CsCuZrS3 (Cmcm) | HSE06 | calculated minimum vertical gap between the valence and conduction bands 1.52 eV | calculated band gap with SOC 1.52 eV; vs expt.: band gap 1.42 eV (diffuse reflectance)
Ag2AsCuO4 (P1, triclinic) | HSE06 | calculated minimum vertical gap between the valence and conduction bands 1.66 eV | calculated band gap with SOC 1.03 eV
Ba2BiNbO6 (R-3, rhombohedral) | r²SCANh | calculated minimum vertical gap between the valence and conduction bands 3.11 eV | density 7.13 g cm⁻³; vs expt.: Ba2BiNbO6 (double perovskite, R-3): smallest direct gap 3.24 eV (film, UV-vis transmission and reflection)
AlBBaO4 (Cccm, orthorhombic) | HSE06 | calculated minimum vertical gap between the valence and conduction bands 6.32 eV | calculated band gap with SOC 6.29 eV
Zn2GeSe4 (I-4) | HSE06 | calculated minimum vertical gap between the valence and conduction bands 2.02 eV | calculated band gap with SOC 1.88 eV
K4ZnBi2 (R-3m) | HSE06 | calculated minimum vertical gap between the valence and conduction bands 1.03 eV
AsLiO6Te (P-31c, trigonal) | HSE06 | calculated minimum vertical gap between the valence and conduction bands 4.96 eV
ordered Mg2.5Zn0.5N2 (Pmmn, orthorhombic) | HSE06 | calculated minimum vertical gap between the valence and conduction bands 2.15 eV